DFT results

Pd3AuW2 (Pmm2), +1.6% strain applied along the [001] axis by r2SCAN+D3(BJ)+SOC -> density of states within about 0.2 eV of the Fermi energy 0.507 states/eV per atom, ΔE vs. the undeformed cell 3.800 meV per atom, longitudinal stress in uniaxial tension (+) or compression (−) 4.931 GPa
RuSb2 (Pnnm), on the lattice of FeSb2 by HSE06 -> calculated minimum direct band gap 0.920 eV [experimental value: unstrained RuSb2 (orthorhombic marcasite-type, Pnnm): smallest direct gap = 0.79 eV (single crystal, along c, infrared reflectivity)]
TiF (R-3m) by rVV10 -> lowest zone-centre optic mode frequency (negative when imaginary) 135.6 cm-1
VCuAu2Te4 (P-42m) by GGA-PBEsol (remark: doubtful) -> average high-frequency dielectric constant 13.22, mean long-wavelength refractive index 3.636